monoclinic Pd₅Zn (C2/m) by HISS -> calculated VBM–CBM gap 0.00 eV
triclinic NaLi₅Cl₃Br₃ (P1) by r²SCAN+rVV10 -> calculated VBM–CBM gap 5.46 eV
orthorhombic InGaNSb (Pmn2₁) by HSE06 -> calculated VBM–CBM gap 0.00 eV
Mg4SSe3 (R3m) by GW (G₀W₀@HSE06) -> calculated VBM–CBM gap 4.57 eV
cubic PtGe₂ (Fm-3m), keeping the PtSn₂ lattice by PBEsol -> calculated VBM–CBM gap 0.00 eV [observed: unstrained PtGe2 (Pnnm): band gap = 0 eV (metallic, no gap)]
cubic ScIr₂Ga (Fm-3m), under biaxial strain of -2% in the (110) plane by rSCAN -> calculated VBM–CBM gap 0.00 eV
monoclinic NaAgSeTe₂ (C2/c) by HSE06 -> calculated VBM–CBM gap 0.54 eV
In2GaAlP4 (P3m1) by DD-r²SCANH -> calculated VBM–CBM gap 1.72 eV [observed: Al0.25Ga0.25In0.5P (alloy, F-43m): band gap = 2.25 eV (disordered alloy, at direct-indirect crossover composition)]
Mg2AgZn2Hg (C2/m) by BEEF-vdW -> calculated VBM–CBM gap 0.00 eV
SrMgZn2F8 (Cmmm) by mBEEF -> calculated VBM–CBM gap 5.79 eV
orthorhombic SrSnO₃ (Cmcm), uniaxial strain ∥ [100]: +1.6%, transverse dimensions constant by TASK -> calculated VBM–CBM gap 3.85 eV [observed: unstrained SrSnO3 (Pnma): optical gap = 4.1 eV (roughly, an indirect gap, at an unstated temperature)]
monoclinic MgCu₂SnTe₃Se (Cm) by PBEsol (remark: doubtful: the gap is so narrow that the bands may be crossed or inverted) -> calculated VBM–CBM gap 0.06 eV